First-principles data

formula & symmetry & system & theory & remark & result & experimental value \\
\hline
In & C2/m, No. 12 & - & DFT (PBEsol) & - & near-Fermi-level density of states (DOS, window half-width ≈ 0.2 eV) 0.511 states/eV per atom; mean Fermi velocity ⟨v$_{F}$⟩ 11.36 10⁵ m/s & - \\
VMoN$_{2}$ & P-6m2, No. 187 & - & DFT (PBEsol) & - & near-Fermi-level density of states (DOS, window half-width ≈ 0.2 eV) 0.463 states/eV per atom; mean Fermi velocity ⟨v$_{F}$⟩ 4.302 10⁵ m/s & - \\
hcp Lu & - & - & DFT (r2SCAN) & - & near-Fermi-level density of states (DOS, window half-width ≈ 0.2 eV) 1.665 states/eV per atom; mean Fermi velocity ⟨v$_{F}$⟩ 3.049 10⁵ m/s & - \\
NbWO5 & I4mm & - & DFT (PBE) & - & near-Fermi-level density of states (DOS, window half-width ≈ 0.2 eV) 0.283 states/eV per atom & - \\
bcc Mo & - & P = 1.5 GPa & DFT (PBEsol) & - & near-Fermi-level density of states (DOS, window half-width ≈ 0.2 eV) 0.616 states/eV per atom; mean Fermi velocity ⟨v$_{F}$⟩ 8.051 10⁵ m/s & - \\
LaZn$_{2}$Si$_{2}$ & Imm2, No. 44 & lattice parameters set to SrZn$_{2}$Si$_{2}$ values & DFT (PBE) & - & near-Fermi-level density of states (DOS, window half-width ≈ 0.2 eV) 0.379 states/eV per atom & - \\
antiperovskite Mn$_{3}$GaC & - & - & DFT (PBE) & - & near-Fermi-level density of states (DOS, window half-width ≈ 0.2 eV) 0.761 states/eV per atom; spin polarization around the Fermi energy -40.02 %; largest atomic spin magnetic moment 1.218 Bohr magnetons & ordered moment = 1.8 μB (for Mn, in the antiferromagnetic state, by neutron diffraction) \\
Ti$_{2}$CS$_{2}$ & I4/mmm, No. 139 & P = 8 GPa & DFT (r2SCAN) & doubtful & near-Fermi-level density of states (DOS, window half-width ≈ 0.2 eV) 0.266 states/eV per atom & - \\
Sr$_{2}$N & R-3m, No. 166 & [0001] axis strained uniaxially by +2.4% & DFT (PBEsol) & - & near-Fermi-level density of states (DOS, window half-width ≈ 0.2 eV) 0.308 states/eV per atom; mean Fermi velocity ⟨v$_{F}$⟩ 4.823 10⁵ m/s; energy difference ΔE with respect to the unstrained lattice 2.107 meV/atom; uniaxial stress σ (positive in tension) 0.993 GPa & - \\
CrSb$_{2}$ & Pnnm, No. 58 & - & TPSS & not the ground state & near-Fermi-level density of states (DOS, window half-width ≈ 0.2 eV) 0.517 states/eV per atom; spin polarization around the Fermi energy -89.10 %; largest atomic spin magnetic moment 2.071 Bohr magnetons & ordered moment = 1.94 μB (marcasite, for Cr, neutron diffraction) \\
SmRuSi & P4/nmm, No. 129 & under biaxial strain of +0.8% in the (001) plane & LDA (VWN) & - & near-Fermi-level density of states (DOS, window half-width ≈ 0.2 eV) 4.436 states/eV per atom; spin polarization around the Fermi energy 92.02 %; largest atomic spin magnetic moment 5.637 Bohr magnetons & - \\
TaWCN & Pmm2, No. 25 & [001] axis strained uniaxially by +3% & DFT (r2SCAN) & - & near-Fermi-level density of states (DOS, window half-width ≈ 0.2 eV) 0.087 states/eV per atom & - \\
BaRhAgAs$_{2}$ & I-4m2, No. 119 & under biaxial strain of +3% in the (001) plane & DFT (PBEsol) & - & near-Fermi-level density of states (DOS, window half-width ≈ 0.2 eV) 0.556 states/eV per atom; energy difference ΔE with respect to the unstrained lattice 9.245 meV/atom; average in-plane stress (σ$_{xx}$ + σ$_{yy}$)/2 (tensile > 0) 2.472 GPa & - \\
HfTaSi$_{2}$ & P4/mmm, No. 123 & - & r2SCAN+rVV10 & - & near-Fermi-level density of states (DOS, window half-width ≈ 0.2 eV) 0.473 states/eV per atom; mean Fermi velocity ⟨v$_{F}$⟩ 5.420 10⁵ m/s & - \\
Ga$_{4}$NPAs$_{2}$ & R3m, No. 160 & - & DFT (r2SCAN) & - & near-Fermi-level density of states (DOS, window half-width ≈ 0.2 eV) 0.054 states/eV per atom & - \\
Ba$_{2}$ZrTiSe$_{6}$ & Pmm2, No. 25 & P = 3 GPa & DFT (PBE) & doubtful: the k-mesh, or the interpolation on it, may be too coarse & near-Fermi-level density of states (DOS, window half-width ≈ 0.2 eV) 0.120 states/eV per atom & - \\